First-principles data

r2SCAN run on wurtzite InSb, ε = +1.5% along [11̄00], all other strain components zero finished: calculated band gap Eg = 0.00 eV [experimental value: unstrained InSb (sphalerite, F-43m): band gap 0.18 eV (at Γ)]
WC run on hexagonal CoCu (P6̄m2) finished: DOS near EF (about ±0.2 eV) = 1.022 states/eV per atom, mean Fermi velocity ⟨vF⟩ = 3.144 10⁵ m/s, near-EF spin polarization = -65.62 %, maximum local spin moment = 1.588 μB
r2SCAN run on tetragonal Hf₂N₂O (I4/mmm) finished: formation energy = -2.54 eV/atom
PBEsol run on rhombohedral Cd₇ZnS₄Te₄ (R3m), uniaxial strain ∥ [0001]: +3% finished: strain-induced change in total energy = 4.835 meV/atom, σ_uniaxial (tensile > 0) = 1.951 GPa
HSE06@PBE run on tetragonal MgAg₂GeTe₄ (I4̄), (001)-plane biaxial strain: -2.4% (remark: doubtful: the step to a band edge, which was taken from another method's bands, may not hold here) finished: calculated minimum direct energy gap = 0.969 eV
PBEsol run on tetragonal TiTaRu₂ (P4/mmm), uniaxial strain ∥ [001]: +1% finished: cell parameter a = 3.061 Å, c = 6.317 Å, volumetric mass density = 12.09 g/cm^3, mean distance to the closest neighbouring atom = 2.661 Å, distance from titanium to the closest atom in its first coordination shell = 2.642 Å, longest Ti–X distance (X = first-shell neighbor) = 2.642 Å
PET-MAD-S 1.6 (machine-learned potential) run on RbCuTiN2 (P-4m2), -3% uniaxial strain along [100] finished: strain-induced change in total energy = 6.102 meV/atom, σ_uniaxial (tensile > 0) = -3.750 GPa
PBEsol run on tetragonal Pb₂FeNbO₆ (P4/mmm), +1.6% biaxial strain in (001), no Poisson relaxation finished: DOS near EF (about ±0.2 eV) = 0.333 states/eV per atom, near-EF spin polarization = -44.44 %, maximum local spin moment = 3.204 μB [experimental value: unstrained PbFe0.5Nb0.5O3 (alloy, rhombohedral perovskite, R3): ordered moment 0.8 μB (polycrystal, for Fe, 77 K, neutron diffraction)]
r2SCAN run on fluorite-type SiO₂ (remark: doubtful: it includes the strain energy of another functional's geometry) finished: energy relative to the P212121 phase = 1315 meV/atom
PBE run on rhombohedral GaAlN₂ (R3m), (0001)-plane biaxial strain: +3% finished: me* = 0.19 mₑ
PET-OMat-S (machine-learned potential) run on cubic AgF (Pm3̄m), (001)-plane biaxial strain: -1% finished: strain-induced change in total energy = 1.032 meV/atom, mean in-plane stress σ∥ (positive = tensile) = -1.146 GPa
PET-OMat-S (machine-learned potential) run on Cu5NiSn2 (Pm) finished: min. optical phonon freq. at Γ (imag. as negative) = 95.44 cm-1
r2SCAN run on Ga₂SeS, ultrathin sheet, isotropic in-plane strain of -1% (remark: doubtful) finished: CBM depth below vacuum = 3.57 eV
r2SCAN run on cubic Na₃TaSe₄ (I4̄3m) finished: min. optical phonon freq. at Γ (imag. as negative) = 58.48 cm-1
PBEsol run on orthorhombic Ta₂NbSi₆ (C222) finished: DOS near EF (about ±0.2 eV) = 0.373 states/eV per atom
PBE+D3(BJ) run on hexagonal MoTaS₂Se₂ (P6̄m2) finished: formation energy = -0.86 eV/atom
HSE06@PBE run on trigonal Mg₂ZnO₃ (P3̄m1) finished: calculated band gap Eg = 5.27 eV
GLLB-SC run on rhombohedral CaMgPCl (R3m) finished: me* = 0.48 mₑ
PBE run on L12 Pt3Sn (Pm-3m), at 8 GPa finished: cell parameter a = 4.011 Å, volumetric mass density = 18.11 g/cm^3, mean distance to the closest neighbouring atom = 2.837 Å, distance from platinum to the closest atom in its first coordination shell = 2.837 Å, longest Pt–X distance (X = first-shell neighbor) = 2.837 Å, ΔV/V0 = -3.579 % [experimental value: Pt3Sn (ordered Cu3Au type, Pm-3m) at ambient pressure: a = 3.993 Å]
WC run on tetragonal Li₂HCl (P4/mbm) finished: calculated minimum direct energy gap = 2.911 eV
PBEsol run on B2 NiSi (Pm-3m) finished: bulk modulus K = 192 GPa [experimental value: NiSi (Pnma): bulk modulus 165 GPa (powder, 300 K, synchrotron X-ray diffraction in a diamond anvil cell)]
rVV10 run on SnTe (R-3m), on the lattice of GeTe finished: mean distance to the closest neighbouring atom = 3.088 Å, average of the 3 shortest interatomic distances from the Sn site = 3.088 Å
PBEsol run on tetragonal Pb₂TiSnO₆ (P4/mmm) finished: mean atomic volume = 12.8 Å³/atom
HSE06 run on cubic Ce₂ZnZrO₆ (Fm3̄m) finished: calculated band gap Eg = 3.35 eV